Calculated properties

r²SCAN gives ceria (ceric oxide) (No. 225) a second-order elastic constant C11 of 364 GPa, a second-order elastic constant C12 of 106 GPa and a second-order elastic constant C44 of 55.2 GPa. Experiment gives it a C11 of 403 GPa (Brillouin scattering), a C12 of 105 GPa (fluorite, single crystal, 298 K) and a C44 of 60 GPa (Brillouin scattering).
r²SCAN+rVV10 gives C13H14ClN3O3 (P-1) a hole effective mass mh* at 10° from [100] of 16 mₑ and a hole effective mass mh* at 6° from the b* axis of 47 mₑ.
r²SCAN gives KNb3O6(SeO3)2 (No. 57) a principal component of the electric field gradient at the potassium site of 1.06 ×10²¹ V/m², a K-site field-gradient asymmetry parameter of 0.63, a K quadrupolar coupling constant CQ (absolute value) of 1.55 MHz, a highest ν_NQR(K) of 0.825 MHz, a principal component of the electric field gradient at the selenium site of -34.8 ×10²¹ V/m² and a Se-site field-gradient asymmetry parameter of 0.02.
HSE predicts that C13H16O3 (No. 4) has a calculated Eg (direct) of 5.50 eV and a calculated band gap with SOC of 5.50 eV.